- C1 Mn2 (Pnnm, No. 58), spins parallel: DFT-LDA net magnetization 0.00 μ_B/atom
- Gd2 Ni1 Zn3 (Pmm2, No. 25), +1.5% uniaxial strain along [010]: DFT (PBEsol) net magnetization 2.40 μ_B/atom
- MgB2GeO6 (R-3), +3% shear strain between [1-100] and [0001]: r2SCAN meta-GGA conduction-band effective mass 1.05 m_e
- TaZrAl4 (F-43m): PET-OMAD-S (machine-learned potential) formation energy -0.36 eV atom⁻¹
- C20H10N2 (P-1, No. 2): rVV10 (remark: without LO-TO splitting) highest phonon wavenumber at q = 0 (without LO–TO splitting) 3134 1/cm
- VPt3 (I4/mmm), on the lattice of VAg3: r²SCAN-L net magnetization 0.27 μ_B/atom; vs measured: unstrained VPt3 (I4/mmm): saturation moment per atom 0.025 μB (4.2 K, high-field magnetization to 150 kOe)
- Ca6 Ga2 O1 (Fm-3m, No. 225): SevenNet-l3i5 (machine-learned potential) longitudinal wave speed cL in a polycrystal 4.462 km s⁻¹, transverse sound velocity vt of the polycrystalline aggregate 2.529 km s⁻¹, ΘD (elastic) 284.3 K
- Cu1 Fe1 Na1 Se1 Te1 (P3m1, No. 156): SOGGA net magnetization 0.72 μ_B/atom
- Ge1 Mn2 (P6_3/mmc, No. 194): PET-OMat-S (machine-learned potential) average volume per atom 13.0 Å³ per atom
- krypton (Fm-3m, No. 225): DFT-LDA average volume per atom 37.8 Å³ per atom
- KTO (Pm-3m, No. 221), -0.5% biaxial strain in the (110) plane: HSE06 hybrid DFT calculated smallest direct gap 4.146 eV, E(ε) − E(0) 0.982 meV per atom, ⟨σ∥⟩ (tension positive) -2.193 GPa; vs measured: unstrained KTaO3 (Pm-3m): smallest direct gap 4.35 eV (single crystal, spectroscopic ellipsometry)
- Be1 Mg3 N2 O1 (P4/mmm, No. 123): RPA@r²SCAN formation energy -1.51 eV atom⁻¹